First-principles data

Compound  Symmetry  System  experiment  Functional  Remark  Result
intermetallic MgHfAl  P6̄  -  -  r2SCAN meta-GGA  -  V/N 19.9 Å³ per atom
strontium nickel oxide (Sr₃NiO₅)  Pnnm  -  -  r2SCAN+U  -  V/N 13.8 Å³ per atom
silver gold bismuth oxide (AgAu₂BiO)  P1  -  -  r2SCAN+rVV10  -  formation energy per atom -0.44 eV per atom
indium titanium nitride (InTi₄N₅)  P3̄1m  -  -  r2SCAN meta-GGA  -  crystal density 5.54 g/cm³; E_compound − E_competing phases 44 meV per atom; cohesive energy per atom 6.07 eV per atom; Fermi-level density of states 0.25 per eV per atom
barium technetium oxide (Ba₇Tc₈O₂₄)  Pm3̄m  -  -  r2SCAN meta-GGA  -  rigidity modulus 96 GPa; elastic modulus 246 GPa
sodium vanadium oxide (NaV₆O₁₅)  Cm  double counting: following, bands: pbesol, kelvin: 600  -  PBEsol+DMFT at 600 K  -  relative DMFT spectral weight of the magnetic ions at the poorer gap edge (taken as 0 for no gap or a gap set by a wide band) 0.00 %; quasiparticle renormalization factor Z (DMFT) 0.72
Mg₂TiO₃(SeO₃)  R3̄  spin-unpolarized  -  r2SCAN+rVV10  -  V/N 11.6 Å³ per atom
copper iron rhodium oxide (Cu₃FeRh₄O₉)  Cmc2₁  -  -  r2SCAN+U  -  formation energy per atom -0.99 eV per atom
nickel molybdenum oxide (Ni₃Mo₇O₂₀)  Cmmm  -  -  r2SCAN+U  -  bulk elastic modulus 207 GPa
Cu2SnPS4F  P21/c  -  -  r2SCAN+rVV10  -  V/N 18.8 Å³ per atom
Cd₂SeI₂  P3̄m1  -  -  HSE06 hybrid DFT  -  calculated electronic band gap 1.78 eV
AgSn2As3  Cc  -  -  HSE06 with spin-orbit coupling  -  calculated electronic band gap 0.00 eV
Zn₂OSe  Pna2₁  -  -  r2SCAN+rVV10  -  crystal density 5.77 g/cm³; E_compound − E_competing phases 74 meV per atom; cohesive energy per atom 3.40 eV per atom
intermetallic ZrBe₁₂  I4/mmm  -  -  r2SCAN meta-GGA  -  net magnetic moment μ 0.00 μB/atom
intermetallic TaNbOs₆  P6̄m2  -  -  r2SCAN meta-GGA  -  V/N 14.9 Å³ per atom
GdAsO₃  P6₃/mmc  -  -  r2SCAN meta-GGA  -  energy gain ΔE of the spin-spiral (SS) state vs. the lowest collinear state 0.4 meV per magnetic atom
La₂Mn₂Ge₂N  C2/m  -  -  r2SCAN+DMFT at 600 K with a fixed double counting, paramagnetic  -  paramagnetic DMFT band gap 0.0 eV; largest single-axis instantaneous local moment from dynamical mean-field theory 3.39 μB; largest PM-state long-lived site magnetic moment along one axis calculated with DMFT 3.09 μB
FeSc3O6  P1  -  -  r2SCAN+U  -  crystal density 4.13 g/cm³; E_compound − E_competing phases 22 meV per atom
(151) intermetallic CoNi₄Pt surface  Cmmm  -  -  r2SCAN meta-GGA  -  E_surf 2.23 J m-2
NbMn3Ir5  R3  -  -  r2SCAN meta-GGA  -  largest local moment 3.59 μB; magnetisation μ_0M 0.00 T; abs(P(E_F)) 0.00 %; magnetic energy difference ΔE = E_other − E_FM (lowest-energy other order) -165 meV per magnetic atom
WCo6Si  P-6m2  -  -  r2SCAN meta-GGA  -  crystal density 10.65 g/cm³; E_compound − E_competing phases 195 meV per atom; cohesive energy per atom 5.05 eV per atom; Fermi-level density of states 0.49 per eV per atom
yttrium indium tungsten nitride (YInW₂N₆)  Pbcn  -  -  r2SCAN meta-GGA  -  V/N 14.8 Å³ per atom
Ge₂Sb₂Se₇  Cmcm  -  -  r2SCAN+rVV10  -  net magnetic moment μ 0.00 μB/atom
neodymium copper ruthenium oxide (Nd₂CuRuO₆)  P2₁/c  -  -  r2SCAN meta-GGA  4f moments left out  largest local moment 1.25 μB; magnetisation μ_0M 0.29 T; magnetic energy difference ΔE = E_other − E_FM (lowest-energy other order) 27 meV per magnetic atom
calcium titanium oxide (Ca₆TiO₈)  Fm3̄m  spin-unpolarized  -  r2SCAN meta-GGA  -  calculated E_g (direct) 3.98 eV
TiIrAs  Pnma  -  -  r2SCAN+rVV10  -  crystal density 11.62 g/cm³; E_compound − E_competing phases 152 meV per atom; cohesive energy per atom 5.99 eV per atom; Fermi-level density of states 0.20 per eV per atom
titanium iron cobalt silicide (Ti₂FeCoSi)  Cm  -  -  r2SCAN meta-GGA  -  net magnetic moment μ 0.33 μB/atom
(101̄0) Fe₄SiAs₃ surface  P6₃/mmc  -  -  r2SCAN meta-GGA  -  E_surf 0.78 J m-2
Zn₄Ge₅As₆Te  F4̄3m  -  -  r2SCAN meta-GGA  -  V/N 23.3 Å³ per atom
ZnAl2S4  Pc  -  ZnAl2S4 (Fd-3m): volume 17.88 Å³/atom (diffraction)  r2SCANh  -  V/N 21.0 Å³ per atom
lutetium manganese oxide (Lu₂Mn₂O₅)  Pnnm  -  -  r2SCAN+U  -  calculated electronic band gap 1.82 eV
silver gallium iodide (Ag₁₂GaI₄)  C222  spin-unpolarized  -  r2SCAN+rVV10  -  crystal density 7.72 g/cm³; cohesive energy per atom 2.78 eV per atom; Fermi-level density of states 0.203 per eV per atom